Computed values

According to r2SCAN meta-GGA, TlSe-type KInS2 in I4/mcm has a calculated bandgap of 2.7 eV.

At the GGA-PBEsol level, ordered Sc<sub>0.5</sub>Al<sub>0.5</sub>N in P3m1, trigonal (-2.4% (0001) biaxial strain, out-of-plane dimension fixed) shows a calculated bandgap of 2.9 eV.

According to revPBE0, SSeSn<sub>4</sub>Te<sub>2</sub> in R3m, rhombohedral (under biaxial strain of +1.2% in the (11-20) plane) has a calculated bandgap of 1.0 eV.

At the rSCAN level, cinnabar-type CdTe shows a calculated bandgap of 0.5 eV. In the lab, CdTe (cubic, F-43m) shows a band gap of 1.44 eV (direct).

According to HSE12s, Cu<sub>3</sub>Pt in R-3m, rhombohedral has a calculated bandgap of 0.0 eV. In experiments on Cu3Pt (disordered fcc (A1), Fm-3m), the band gap is 0 eV (metallic, no gap).

According to optPBE-vdW, As<sub>2</sub>CrZr in P-3m1, trigonal has a calculated bandgap of 0.0 eV.

According to HSE06 hybrid DFT, CSi in P4<sub>2</sub>/mnm, tetragonal has a calculated bandgap of 3.0 eV. When CSi (3C) is measured, the band gap is 2.3 eV (indirect; same value listed for 0 K and room temperature).

According to evGW0@r2SCAN, Au<sub>4</sub>H<sub>4</sub>SSe<sub>3</sub> in Cm, monoclinic has a calculated bandgap of 2.7 eV.

According to WC, LiSScSe in P3m1, trigonal has a calculated bandgap of 1.6 eV.

At the AM05 level, AlGaN<sub>4</sub>Sc<sub>2</sub> in C2/m, monoclinic (under an applied pressure of 8 GPa) shows a calculated bandgap of 1.0 eV.

According to HSE06 hybrid DFT, BaNi<sub>2</sub>P<sub>2</sub> in I4/mmm, tetragonal (under an applied pressure of 4.5 GPa) has a calculated bandgap of 0.0 eV. Experiment gives BaNi2P2 (I4/mmm) at ambient pressure a band gap of 0 eV (a metal, no gap).

At the HSE06 hybrid DFT level, t-HfO<sub>2</sub> (+4.5% axial strain along [001] at fixed cross-section) shows a calculated bandgap of 6.4 eV. As measured, unstrained HfO2 (phase not stated) has a band gap of 5.8 eV (approximate value).

According to HSE06 hybrid DFT, Ge<sub>2</sub>NbO<sub>8</sub>Sc in I-4m2, tetragonal has a calculated bandgap of 4.7 eV.

According to TASK, α-ZnP2 in P43212 (+3% biaxial strain in the (001) plane, other dimensions held) has a calculated bandgap of 2.0 eV. When unstrained ZnP2 (P41212) is measured, the band gap is 2.22 eV (4.2 K, indirect absorption edge).

According to r2SCAN meta-GGA, OTi<sub>6</sub> in P-31m, trigonal (-2% [11-20] uniaxial strain) has a calculated bandgap of 0.0 eV.

According to r2SCAN meta-GGA, Ag<sub>2</sub>GaInS<sub>4</sub> in I-42m, tetragonal has a calculated bandgap of 0.9 eV.

According to AM05, FeV<sub>4</sub>W<sub>3</sub> in Im-3m, cubic (+1.8% shear deformation between [110] and [001]) has a calculated bandgap of 0.0 eV.

According to DD-PBE0, LiFeF6 in R-3 has a calculated bandgap of 5.6 eV.

At the DD-r2SCANH level, CuInSiSe4 in I-4 (on the lattice of CuGaSiSe4) shows a calculated bandgap of 2.5 eV.

According to HSE12+SOC, B<sub>2</sub>Ni<sub>2</sub>Ta in I4/mmm, tetragonal has a calculated bandgap of 0.0 eV.

At the GW (G0W0@r2SCAN) level, Ag2PbCdCl6 in R3 shows a calculated bandgap of 4.5 eV.

At the HSE06 hybrid DFT level, B2 CuPd (under biaxial strain of -1% in the (111) plane) shows a calculated bandgap of 0.0 eV. Measurements on unstrained CuPd (Pm-3m) find a band gap of 0 eV (metallic, no gap).

At the HSE06 hybrid DFT level, Mg3ZnGe2O8 in R-3m shows a calculated bandgap of 4.4 eV.

At the HISS level, ordered In<sub>0.4</sub>Al<sub>0.6</sub>N in R-3m, rhombohedral shows a calculated bandgap of 4.3 eV.

At the GGA-PBEsol level, ScSF in P4/nmm (on the lattice of YSF) shows a calculated bandgap of 0.9 eV.

At the DFT-LDA level, CFKO<sub>3</sub>Sr in P-6m2, hexagonal (under biaxial strain of -3% in the (0001) plane) shows a calculated bandgap of 4.3 eV. When unstrained CFKO3Sr (P-6m2) is measured, the optical gap is 6.36 eV (single crystal, UV transmission cut-off wavelength).

At the N12 level, MoRh<sub>6</sub>Sn in P4/mmm, tetragonal shows a calculated bandgap of 0.0 eV.

According to DFT-LDA, AlAs<sub>4</sub>Ga<sub>4</sub>P in R3m, rhombohedral (-2.25% (0001) biaxial strain, out-of-plane dimension fixed) has a calculated bandgap of 0.8 eV.

According to GW (G0W0@PBEsol), AsF<sub>6</sub>Tl in R-3, rhombohedral (+3% (11-20) biaxial strain, out-of-plane dimension fixed) has a calculated bandgap of 9.0 eV.

At the r2SCAN meta-GGA level, H<sub>8</sub>PdPtSr<sub>2</sub> in C2/m, monoclinic shows a calculated bandgap of 2.0 eV.

At the HLE17 level, Au<sub>2</sub>Rb<sub>2</sub>SSe<sub>3</sub> in Amm2, orthorhombic shows a calculated bandgap of 1.2 eV.

According to TASK, AlBN<sub>2</sub> in R3m, rhombohedral (under an applied pressure of 1.5 GPa) has a calculated bandgap of 4.1 eV.